* α-NaOH in Cmcm, uniaxial [100] strain of -1%: WC electron band mass 0.49 m_0
* ordered Sn<sub>0.5</sub>Si<sub>0.5</sub>O<sub>2</sub> in Fmmm: r²SCAN electron band mass 0.56 m_0
* BaSrZrGeO<sub>6</sub> in F-43m: SCAN (remark: doubtful) electron band mass 0.43 m_0
* GaAlS<sub>3</sub> in Cc: r²SCAN electron band mass 0.38 m_0
* WMo3Te8 in Imm2, +1.5% uniaxial strain along [001]: rVV10 (remark: doubtful) electron band mass 0.56 m_0
* CaCr<sub>2</sub>O<sub>4</sub> in Imma: GGA-PBEsol (remark: doubtful) electron band mass 2.50 m_0
* O2SSeSr2 in Cc, +3% biaxial strain in the (001) plane: PBE+D4 electron band mass 0.77 m_0
* BaSrHfZrO6 in P2/m, at 6 GPa: GGA-PBE electron band mass 0.51 m_0
* PbAl<sub>2</sub>TiO<sub>6</sub> in I-42m: RPBE electron band mass 1.64 m_0
* ScSnGeSbSe<sub>5</sub> in P3m1, +1% (0001) biaxial strain: rVV10 (remark: doubtful) electron band mass 0.54 m_0
* AgTaO<sub>3</sub> in Pm-3m, +1.5% (001) biaxial strain: DFT-LDA electron band mass 0.33 m_0
* OsGa<sub>3</sub> in P4<sub>2</sub>/mnm: vdW-DF-cx electron band mass 0.57 m_0
* WMo<sub>3</sub>S<sub>2</sub>Se<sub>6</sub> in Cm, (100) in-plane biaxial strain of -4.5%, no out-of-plane cell relaxation: PBE+D3(BJ) (remark: doubtful) electron band mass 0.39 m_0
* double perovskite Cs<sub>2</sub>CuBiCl<sub>6</sub>: GGA-PBEsol electron band mass 0.38 m_0
* defect chalcopyrite CdGa<sub>2</sub>Se<sub>4</sub>, (001) in-plane biaxial strain of +4.5%, no out-of-plane cell relaxation: r²SCAN electron band mass 0.16 m_0 [observed: unstrained CdGa2Se4 (I-4): electron mass 0.14 m_e (single crystal, 13 K, analysis of measured exciton spectra)]
* MgGeSSe in R3m: rSCAN (remark: doubtful) electron band mass 0.29 m_0